Calculated properties

Bi1 Sb1 Te3, 2D slab by PBE+D3(BJ) (remark: doubtful) → ionization potential 3.94 eV
zinc-blende ZnSe [F-43m], (110) surface, 6.0 Å film by DFT-PBE → ionization potential 5.55 eV [lab value: ionisation energy = 6.82 eV ((110) face, photothreshold)]
beta-germanium nitride(0001) [No. 176], 7.7-Å-thick slab by DFT-PBE → ionization potential 5.94 eV
Hf1 S1 Se1 [No. 156], 2D slab, 2L by HSE06@PBE (remark: doubtful: the k-mesh, or the interpolation on it, may be too coarse) → ionization potential 6.14 eV
ordered Ga0.5Al0.5Sb(11-20) [No. 156], 11.0-Å-thick slab by r2SCAN+rVV10 → ionization potential 5.07 eV
chalcopyrite copper indium telluride(110), 4.4-Å-thick slab by DFT-PBEsol → ionization potential 4.84 eV
scheelite-type barium tungstate(001), 9.7-Å-thick slab by PW91 → ionization potential 7.01 eV
sphalerite-type cadmium selenide(110), 13.1-Å-thick slab by DFT (r2SCAN) → ionization potential 6.00 eV [lab value: CdSe (phase not stated): ionisation energy = 6.62 eV (single crystal, (110) face, 1x1 surface)]
As1 In3 Sb2(100) [No. 119], 4.5-Å-thick slab by DFT (LDA) → ionization potential 4.99 eV
As2Se3 [P21/c], sheet, 2 layers by PBE+D3 → ionization potential 5.12 eV
sodium telluride(111) [No. 225], 8.4-Å-thick slab by DFT-PBE → ionization potential 4.15 eV
In1 N6 Sc5(010) [No. 65], 13.7-Å-thick slab by DFT-PBE → ionization potential 3.91 eV
Si2 Sn1(100) [No. 119], H-capped slab of thickness 6.1 Å by DFT-PBEsol → ionization potential 4.58 eV
ZnSiO3 [C2/m], (100) surface, 11.8 Å film by DFT (LDA) → ionization potential 6.80 eV
titanium dioxide(10-11) [No. 152], 7.8-Å-thick slab by DFT-PBEsol → ionization potential 7.91 eV [lab value: TiO2 (phase not stated): ionisation energy = 7.3 eV]
ordered Si0.5Sn0.5(11-20) [No. 186], H-capped slab of thickness 8.5 Å by HSE06@PBE → ionization potential 5.07 eV
ordered ZrNCl0.75Br0.25, 2D slab by DFT-PBE (remark: doubtful) → ionization potential 6.55 eV
Rb2O [R-3m], (10-11) surface, 18.2 Å film by DFT-PBEsol → ionization potential 1.75 eV
Li1 P1 S3(110) [No. 12], 5.6-Å-thick slab by DFT-PBE → ionization potential 6.42 eV
InCl [Cmcm], (001) surface, 15.8 Å film by DFT-PBEsol → ionization potential 4.98 eV
Cd2HgSeTe2 [P3m1], (11-20) surface, 4.5 Å film by DFT (r2SCAN) → ionization potential 5.59 eV
Li2HOI [Pnma], (001) surface, 13.0 Å film by DFT (r2SCAN) → ionization potential 6.05 eV
disilicon dinitride oxide(010) [No. 36], 11.0-Å-thick slab by DFT (LDA) → ionization potential 7.02 eV
La1 Mg2 O6 Ta1(11-20) [No. 148], 8.4-Å-thick slab by DFT-PBEsol → ionization potential 5.57 eV
rhombohedral boron nitride, 2D slab, 1L nanosheet by rev-vdW-DF2 → ionization potential 5.98 eV
tetragonal silicon disulfide(110), 13.3-Å-thick slab by DFT-PBE → ionization potential 6.73 eV
ZnAs [Pbca], (010) surface, 11.0 Å film by DFT-PBE → ionization potential 4.73 eV
ordered MoTe0.5S0.5Se, 2D slab by DFT (r2SCAN) → ionization potential 5.41 eV
InScSe3 [P63/mmc], (11-20) surface, 6.5 Å film by DFT-PBE → ionization potential 5.21 eV
BaZnAsF [P4/nmm], (100) surface, 6.3 Å film by DFT-PBEsol → ionization potential 3.50 eV
alpha-germanium selenide, 2D slab, 3L by DFT-PBE → ionization potential 4.50 eV [lab value: GeSe (orthorhombic (GeS-type, Pnma)): ionisation energy = 5.47 eV (photoemission)]
Cd2 Hg1 S1 Te2(010) [No. 44], 8.9-Å-thick slab by DFT-PBEsol → ionization potential 5.18 eV